compound; symmetry; case; method; remark; result; lab value
Sn3S; P6_322; -; mBEEF; -; enthalpy of formation 0.15 eV/atom; -
C10H2F4O2S; P-1; -; r2SCAN+D3(BJ); -; average volume per atom 11.6 Å³/atom; volume = 11.88 Å³/atom (120 K, diffraction)
tritin tetroxide; P2_1/c; -1.5% uniaxial strain along [001]; rev-vdW-DF2; -; "directional harmonic mean hole mass ⟨1/m_h*⟩⁻¹ 3.061 m_0; strain energy 0.918 meV/atom; tension-positive uniaxial stress -1.085 GPa"; -
C14 TaCo2; P6_3/mmc; +4.5% uniaxial strain along [11-20]; r2SCAN meta-GGA; -; calculated VBM–CBM gap 0.00 eV; -
TaCo3; Pmmn; -; DFT (PBEsol); -; K_0 236 GPa; -
Y6NiGe2; P-62m; +2% biaxial strain in the (10-10) plane; DFT (PBEsol); -; average volume per atom 24.4 Å³/atom; -
Zr3Pt4P4; I-42m; -; DFT (PBEsol); -; "elastic constant C13 113.3 GPa; elastic constant C33 166.5 GPa; elastic constant C44 51.63 GPa; Poisson's ratio (Hill) 0.365; isotropic aggregate V_P 4.450 km/s; transverse elastic wave velocity in the polycrystal 2.054 km/s"; -
MoWN2; P-6m2; at 20 GPa; DFT (PBEsol); -; average volume per atom 9.6 Å³/atom; -
Ta6VFe; Pmmm; -; DFT (PBEsol); -; calculated VBM–CBM gap 0.00 eV; -
ordered Al0.5Ga0.5S; Cm; on the lattice of AlGaSe2; HSE06+D3; -; "⟨d_NN⟩ 2.351 Å; average S-site bond length (3 nearest neighbors) 2.378 Å"; -
Pu4BiN3; Pm-3m; -; PET-OMat-S (machine-learned potential); -; lowest Γ-point phonon frequency excluding acoustic modes (imaginary reported as negative) -169.7 cm⁻¹; -
FeCu2; P2_1/m; +1.5% shear strain between [100] and [010]; PBEsol+DMFT; not the ground state; "largest long-lived d-shell local moment in the paramagnetic state 2.217 μ_B; max. d-shell μ_inst 2.537 μ_B"; -
Ru7Ni3; C2/m; -; DFT (PBEsol); -; density of states N(E) averaged over approximately E_F ± 0.2 eV 1.231 states/eV per atom; -
HgZn4S2Se3; R3m; -2.4% biaxial strain in the (10-10) plane; DFT (PBEsol); -; average volume per atom 21.8 Å³/atom; -
C6H4S4; P2_1/c; at 1.5 GPa; r2SCAN+D3(BJ); -; directional harmonic mean hole mass ⟨1/m_h*⟩⁻¹ 1.733 m_0; -
V2Pt3; Cmcm; -; DFT (PBEsol); -; "density of states N(E) averaged over approximately E_F ± 0.2 eV 0.986 states/eV per atom; Hill shear modulus 115.3 GPa; VRH Young's modulus 302.0 GPa; Poisson's ratio (Hill) 0.310; isotropic aggregate V_P 5.078 km/s; transverse elastic wave velocity in the polycrystal 2.666 km/s"; -